Calculated properties

Compound & Symmetry & Case & Method & Remark & Volume [Å³ per atom] & measured \\
\hline
Ni$_{2}$LuB$_{2}$C & I4/mmm & -1% (110) biaxial strain & PET-OMat-S (machine-learned potential) & - & 10.4 & - \\
Ga$_{5}$InP$_{6}$ & Cm & -1.5% (001) biaxial strain & GGA-PBE & - & 21.4 & - \\
SnGe4Se5 & I4/mmm & - & GGA-PBE & - & 23.9 & - \\
PbZrCa$_{2}$O$_{6}$ & P4/mmm & - & MACE-MPA-0 (machine-learned potential) & - & 14.9 & - \\
AlGa$_{2}$InAs$_{4}$ & R3m & -3% axial strain in the [0001] direction & GGA-PBE & - & 24.7 & - \\
Al$_{3}$As$_{2}$Sb & P3m1 & - & r²SCAN & - & 25.0 & - \\
TaW6 & I4/mmm & -0.75% biaxial strain in the (001) plane & GGA-PBE & - & 16.3 & - \\
ordered Ba0.5Ca0.5NbO3 & P4/mmm, no. 123 & - & PET-OMat-S (machine-learned potential) & - & 13.8 & - \\
PbMgSe$_{2}$ & R3m & - & PET-MAD-S 1.6 (machine-learned potential) & - & 32.2 & - \\
Ga$_{3}$PAs$_{2}$ & Cm & - & GGA-PBE & - & 22.7 & - \\
rock-salt CrN & - & - & PET-OMat-S (machine-learned potential) & not the ground state & 8.8 & volume = 8.92 Å³/atom (diffraction) \\
NbScSr$_{2}$O$_{6}$ & P4/mmm & - & GGA-PBEsol & - & 13.1 & - \\